Dy2Sn2O7 [Fd-3m]
functional: DFT-HSE06
remark: 4f levels left out
calculated minimum direct band gap: 4.60 eV

InSbTe3 [R3m]
functional: DFT-HSE06
calculated minimum direct band gap: 0.87 eV
calculated electronic band gap E_g with SOC included: 0.14 eV

Hg2CdZnS4 [I-42m]
functional: DFT-HSE06
calculated minimum direct band gap: 1.40 eV

wurtzite-derived Mg2PN3
functional: DFT-HSE06
calculated minimum direct band gap: 5.78 eV

Na2MgCl4 [Pbam]
functional: DFT-HSE06
calculated minimum direct band gap: 6.48 eV

NaGa5O8 [Cm]
functional: DFT-HSE06
calculated minimum direct band gap: 4.28 eV
theoretical density: 5.615 g/cc

alpha-SrCN2 [Pnma]
functional: DFT-HSE06
calculated minimum direct band gap: 5.48 eV

LiInS2 [Pna21]
functional: DFT-HSE06
calculated minimum direct band gap: 3.32 eV
experimental value: band gap 3.57 eV (orthorhombic, direct)

bcc SeF6
functional: DFT-HSE06
calculated minimum direct band gap: 6.93 eV

Al4SiO8 [P2_1]
functional: DFT-HSE06
calculated minimum direct band gap: 6.09 eV
experimental value: Al4SiO8 (mullite, Pbam): band gap 7.7 eV (single crystal, 2:1-mullite)

cubic CsSnCl3 [Pm-3m]
functional: DFT-HSE06
calculated minimum direct band gap: 1.14 eV
experimental value: band gap 2.83 eV (cubic perovskite, powder, 300 K, UV-visible diffuse reflectance)

ordered Hf0.5Zr0.5O2 [P-1]
functional: DFT-HSE06
calculated minimum direct band gap: 5.47 eV

Sn3Se3S [P2_1/m]
functional: DFT-HSE06
calculated minimum direct band gap: 1.17 eV
calculated electronic band gap E_g with SOC included: 0.97 eV

Ge2V3O8 [Cmce]
functional: DFT-HSE06
calculated minimum direct band gap: 1.64 eV
theoretical density: 5.05 g/cc

Ag2Al2Te3Se [C2]
functional: DFT-HSE06
calculated minimum direct band gap: 2.04 eV

Cs2V3O8 [P4bm]
functional: r2SCAN+U
calculated minimum direct band gap: 1.77 eV

Ag3Cl2F [I4/mmm]
functional: DFT-HSE06
calculated minimum direct band gap: 3.75 eV

FeAs2 [Pnnm]
functional: DFT-r2SCAN
calculated minimum direct band gap: 0.68 eV

In2Se2S [R3m]
functional: DFT-HSE06
calculated minimum direct band gap: 1.59 eV

B2 SrO
functional: DFT-HSE06
calculated minimum direct band gap: 4.39 eV
experimental value: SrO (NaCl structure, Fm-3m): smallest direct gap 5.79 eV (2 K, at X)

ZrNI [R-3m]
functional: DFT-HSE06
calculated minimum direct band gap: 2.74 eV
calculated electronic band gap E_g with SOC included: 1.07 eV

MgS [F-43m]
functional: DFT-HSE06
calculated minimum direct band gap: 4.53 eV

hexagonal La2O3 [P-3m1]
functional: DFT-HSE06
calculated minimum direct band gap: 5.42 eV
experimental value: La2O3 (C-form, Ia-3): optical gap 5.6 eV (film, onset of strong absorption, UV absorption edge)

orpiment (As2S3) [P2_1/c]
functional: DFT-HSE06
calculated minimum direct band gap: 2.94 eV
experimental value: As2S3 (phase not stated): smallest direct gap 2.8 eV (single crystal, absorption)